The (100) surface of BaAu2SnSb in I-4m2 (7.1 Å film) was studied in GGA-PBEsol, where its surface energy σ equals 0.7 J m⁻².
The (001) surface of Cr2ZrS4 in C2/m (10.8 Å film) was studied in BEEF-vdW, where its density of states N(E) averaged over approximately E_F ± 0.2 eV equals 0.473 states/eV per atom, its spin polarisation in the vicinity of the Fermi level equals 46.19 % and its highest spin magnetic moment among all atomic sites equals 2.920 μ_B.
Within revTPSS, CuInSnTe2Se2 in P1 (remark: doubtful: it includes the strain energy of another functional's geometry) is found to have a formation energy per atom of -0.3 eV per atom.
beta-NaS in P6₃/mmc, hexagonal was studied in GGA-PBEsol, where its mean atomic volume equals 22 Å³ per atom. In experiments on NaS (R-3m), the volume is 26.23 Å³/atom (diffraction).
monoclinic ordered GaP₀.₇₅As₀.₂₅ in Cc, monoclinic was studied in r²SCAN, where its unit-cell parameter a equals 7.758 angstrom, its b-axis lattice constant equals 13.44 angstrom and its lattice constant c equals 7.480 angstrom.
A neutral Pd vacancy (site 3 of 3) in Pd3NiSi4 in Pm (32-atom cell) was studied in r²SCAN, where its mean outward relaxation of the nearest neighbours around the defect equals -0.088 angstrom and its max. displacement of host atoms equals 0.281 angstrom.
The (010) surface of AuAsTe in Cm (6.0 Å film) was studied in GGA-PBEsol, where its ionization energy equals 4.9 eV.
rhombohedral In₄Al₂P₃SbAs₂ in R3, rhombohedral was studied in TPSS (remark: doubtful: it includes the strain energy of another functional's geometry), where its formation energy per atom equals -0.2 eV per atom.